Calculated properties

CsK2Cu3As2 (R-3m)
functional: r2SCAN
formation energy: -0.4 eV/atom

NbTaMo₄ (P3m1)
functional: HISS
volume: 16 Å³/atom

Ru3Ni2Al5 (P4/mmm)
functional: rSCAN
formation energy: -0.7 eV/atom

Co₃Sn₂Ge₂ (Immm)
functional: r2SCAN+rVV10
magnetic moment: 0.2 μB/atom

Zr₄PdPtSi₄ (C2/m)
functional: AM05
remark: doubtful: it includes the strain energy of another functional's geometry
formation energy: -1.1 eV/atom

YLuPSbO8 (I-4m2)
functional: r2SCAN
remark: doubtful: two programs disagree under PBEsol
birefringence (extraordinary less ordinary index): 0.109

NbO-type tungsten mononitride, biaxially strained by +1% in the (001) plane
functional: MACE-MPA-0 (machine-learned potential)
volume: 12 Å³/atom
experiment: unstrained WN (P-6m2): volume = 10.23 Å³/atom (diffraction)

rock-salt InSb (Fm-3m)
functional: PET-OMAD-S (machine-learned potential)
highest zone-centre vibration of the computed cell: 137.8 cm⁻¹

Ti₂Nb₂CN₃ (Imm2)
functional: PBEsol
resistivity at 300 K: 23 μΩ cm

Mo₃N (R3̄c)
functional: PET-MAD-S 1.6 (machine-learned potential)
volume: 13 Å³/atom

CaVO3 (R-3c)
functional: r2SCAN
volume: 11 Å³/atom

Ga5P3Sb2 (Imm2)
functional: PET-OMAD-S (machine-learned potential)
bulk modulus: 64 GPa

zinc metagermanate (Amm2), +0.8% axial strain in the [010] direction
functional: PBEsol
volume: 14 Å³/atom

Cu4Al (Cmmm)
functional: HSE06
calculated band gap: 0.0 eV

ZnTlAs3O6 (R3)
functional: MACE-MPA-0 (machine-learned potential)
volume: 19 Å³/atom

W3Te4 (P63/m)
functional: r2SCAN
lowest optical phonon at the zone centre (negative if imaginary): 47.11 cm⁻¹